formula, space group, system, functional, remark, result, observed
Mn3Ge, "Pm-3n, cubic", -, HSE06, doubtful, net moment 3.07 μB/atom, "Mn3Ge (D0_22, I4/mmm): saturation moment per atom 0.23 μB (298 K, composition Mn3.4Ge)"
α-UH2O4, -, (100) plane strained biaxially by +3%, r2SCAN, -, static permittivity 9.3, -
ZrS2, "R-3m, rhombohedral", -, r2SCAN+D3(BJ), -, calculated band gap 1.13 eV, "ZrS2 (1T, P-3m1): band gap 1.7 eV"
Ti4Ru3Al, Pmmm, -, LDA, doubtful: it includes the strain energy of another functional's geometry, energy of formation -0.65 eV/atom, -
FeMnGe2, "P4/mmm, tetragonal", -, PBEsol, -, density of states within about 0.2 eV of the Fermi level 0.717 states/eV per atom; mean Fermi velocity 3.122 10⁵ m/s; spin polarisation near the Fermi level -41.33 %; largest spin moment on one atom 0.774 μB, -
Y2RePt3Si4, P-4m2, +3% biaxial strain in the (001) plane, HISS, -, calculated band gap 0.00 eV, -
Si2GeSn, "Pmm2, orthorhombic", -, r2SCAN, -, longest distance from Ge to its first shell of neighbours 2.600 Å, -
CSi3, P-4m2, -, r2SCAN, -, energy of formation 0.18 eV/atom, -
AuLa2LiO2S2, "P-4m2, tetragonal", -, TM, -, volume 17.6 Å³/atom, -
CdPbCu4O6, Pmm2, -, r2SCAN, -, energy of formation -0.85 eV/atom, -
CFN, Imm2, -, rVV10, doubtful: two programs disagree under rVV10, volume 15.8 Å³/atom, -
Rh3HfZr2, "Immm, orthorhombic", -, PET-OMat-S (machine-learned potential), -, bulk modulus 166 GPa, -
GaHgInF6, "P312, trigonal", -, PBEsol, -, onset of strong absorption (10 per μm) 1.970 eV; reflectance at 589 nm 23.08 %; refractive index at 589 nm 2.445; extinction coefficient at 589 nm 0.920; refractive index at 193 nm 1.238; extinction coefficient at 193 nm 0.999, -
Mg2SnO4, C2/m, "+1.5% uniaxial strain along [100], other dimensions held", LDA, -, mean electron mass 0.29 m_e, -
NiPtTe10, C2/m, +2% biaxial strain in the (001) plane, PBEsol, -, "density of states within about 0.4 eV of the Fermi level 0.457 states/eV per atom; energy relative to the unstrained cell 5.600 meV/atom; mean in-plane stress, positive in tension 1.552 GPa", -
WScN3, "R3c, rhombohedral", -, vdW-DF3-opt1, -, lowest optical phonon at the zone centre (negative if imaginary) 164.8 cm⁻¹, -
full-Heusler GaCo2Zr, -, "(001) biaxial strain, ε∥ = +2%, ε⊥ = 0", LDA, -, density of states within about 0.2 eV of the Fermi level 0.667 states/eV per atom; mean Fermi velocity 2.614 10⁵ m/s; spin polarisation near the Fermi level 28.87 %; largest spin moment on one atom 0.454 μB; magnetocrystalline anisotropy (positive for an easy axis) -0.005 meV/atom; magnetocrystalline anisotropy per volume (positive for an easy axis) -0.057 MJ/m³, -
ZnPt, "Pmmn, orthorhombic", -, PBEsol, -, elastic Debye temperature 265.6 K, -
MnLaOTe2, "C2/m, monoclinic", -, r2SCAN, -, density of states within about 0.2 eV of the Fermi level 0.215 states/eV per atom; spin polarisation near the Fermi level 71.52 %; largest spin moment on one atom 4.290 μB, -
CuCo3WTa, "R3m, rhombohedral", -, r2SCAN+rVV10, -, net moment 1.05 μB/atom, -
Sc2SeTe2, "R-3m, rhombohedral", (0001) plane strained biaxially by +2.4%, HSE06, -, calculated smallest direct gap 1.763 eV, -
HgNaF3, "R3c, rhombohedral", -, PBEsol, without LO-TO splitting, top optical phonon 406 cm-1, -
Hg5MgSe6, "R32, rhombohedral", -, WC, -, calculated band gap 0.00 eV, -
La2YLi3O6, C2/m, -, BLYP, doubtful: it includes the strain energy of another functional's geometry, energy of formation -3.01 eV/atom, -
SbTaO4, "Cmc2_1, orthorhombic", -, r2SCAN, doubtful, hole mass (harmonic mean over directions) 1.703 m_e, -
Al3GaIn3As7, "R3m, rhombohedral", -, BEEF-vdW, -, calculated band gap 0.29 eV, -
InZn2Sb2, "I4/mmm, tetragonal", (110) plane strained biaxially by +2.4%, PET-MAD-S 1.6 (machine-learned potential), -, "energy relative to the unstrained cell 2.038 meV/atom; mean in-plane stress, positive in tension 0.560 GPa", -
Ga2Y3SiGe, "Cm, monoclinic", -, LDA, -, calculated band gap 0.00 eV, -
AlNiRhMn, "Pmmm, orthorhombic", in the MnRhNiGa lattice, HSE06, -, density of states within about 0.2 eV of the Fermi level 0.221 states/eV per atom; spin polarisation near the Fermi level -7.84 %; largest spin moment on one atom 4.112 μB, -
B2NAs, -, two-dimensional structure, GLLB-SC, -, calculated band gap 2.46 eV, -
Ag2SiTe3, "Cm, monoclinic", -, LDA, -, density of states within about 0.4 eV of the Fermi level 0.396 states/eV per atom, -
ZnCd2PbSe4, "P1, triclinic", "P1 configuration, 58% heteroatomic pairs", r2SCAN, -, volume 27.9 Å³/atom, -